Simulation summary

Crystal, Symmetry, Case, Theory, Result, observed
neighborite (sodium magnesium fluoride), -, +2.25% (001) biaxial strain, DFT (r2SCAN), lattice parameter a 5.602 angstrom; b lattice parameter 7.792 angstrom; cell parameter along the c axis 5.233 angstrom; mass density 3.032 g/cm³; nearest-neighbor distance averaged over all atoms 2.050 angstrom; shortest Mg–neighbor distance in the first coordination shell 1.984 angstrom, "NaMgF3 (Pnma): a = 5.481, b = 7.633, c = 5.329 Å (4 K, diffraction, on the paper's own axes); unstrained NaMgF3 (neighborite, Pnma): density 3.058 g/cm³ (X-ray density)"
InGa₂TiSb₄, "Pmm2, orthorhombic", -, PET-OMat-S (machine-learned potential), G_Hill 10.27 GPa; isotropic Young's modulus in the Voigt–Reuss–Hill (VRH) scheme 28.43 GPa; ν_VRH 0.384; polycrystalline longitudinal sound velocity 3.277 km/s; shear sound speed (polycrystalline) 1.421 km/s; elastic Debye temperature θD 150.2 K, -